Computed values

Formula & Symmetry & Case & Functional & Result & experiment \\
\hline
TiW3CN3 & P3m1 & - & LAK & computed bandgap energy 0.0 eV & - \\
Ga3P2Sb & I-4m2 & - & HSE06@PBE & computed minimum direct band gap 1.232 eV & Ga3P2Sb (alloy, F-43m): band gap 1.65 eV (film) \\
SrIn2Al2 & Imm2 & - & PBE & lattice parameter along the a axis 4.635 angstrom; lattice constant b 4.796 angstrom; lattice parameter c 11.70 angstrom; density 4.739 g/cm³; average nearest-neighbor distance 2.905 angstrom & - \\
HfSnSSe3 & P3m1 & +1.5% (0001) biaxial strain & PBE+D3(BJ) & lattice parameter along the a axis 3.798 angstrom; lattice parameter c 11.95 angstrom; density 6.295 g/cm³; average nearest-neighbor distance 2.664 angstrom; shortest center-to-vertex distance in the S coordination polyhedron 2.564 angstrom; longest S–neighbour distance in the first coordination sphere 2.564 angstrom & - \\